Simulation summary

formula & space group & case & functional & remark & result & measured \\
\hline
TbN & Fm-3m & - & DFT (r2SCAN) & - & volume per atom 15 Å³ per atom & volume 15.01 Å³/atom (diffraction) \\
hP12-WB$_2$ & No. 194 & - & RPBE & - & bulk modulus B$_0$ 312 GPa & bulk modulus 349 GPa (powder, ultrasonic) \\
spinel MnFe$_2$O$_4$ & No. 227 & structure optimized with r2SCAN+U & HISS & - & calculated E$_g$ (direct) 2.46 eV & - \\
rock-salt BaTe & - & - & hybrid DFT (HSE06) & - & calculated E$_g$ (direct) 2.74 eV & - \\
rock-salt RbF & Fm-3m & - & DFT (PBEsol) & - & volume per atom 22 Å³ per atom & volume 22.43 Å³/atom (diffraction) \\
pyrite-type SiAs2 & Pa-3 & - & optB88-vdW & - & a-axis lattice constant 6.127 Å & a = 6.023 Å (diffraction) \\
SmScO3 & Pnma & - & HSEsol & - & bulk modulus B$_0$ 188 GPa & - \\
type-I clathrate Ba$_4$Cu$_3$Ge$_{20}$ & - & - & revPBE+D3 & - & volume per atom 22 Å³ per atom & volume 22.53 Å³/atom (diffraction) \\
Bi1 Mn1 O3 & No. 15 & structure optimized with r2SCAN+U & PBEsol+U & on the structure from r²SCAN+U, of the electrons alone, at long wavelengths & refractive index 3.37; optical anisotropy Δn 0.244 & - \\
orthoferrite SmFeO3 & Pnma & on the r2SCAN+U structure & r²SCANh & 4f levels left out & calculated E$_g$ (direct) 3.08 eV & optical gap 2.06 eV \\
B20 MnSi & No. 198 & - & DFT (r2SCAN) & - & atomization energy per atom 4.28 eV/atom & - \\
C2 Lu1 Ni1 & No. 38 & - & DFT (PBE) & - & longitudinal sound speed c$_l$ 5.68 km s⁻¹; S-wave velocity V$_S$ 3.29 km s⁻¹; Θ$_D$ 475 K & C2 Lu1 Ni1 (monoclinic CDW superstructure, Cm): Debye temperature 500 K (single crystal, calorimetric, low temperature specific heat) \\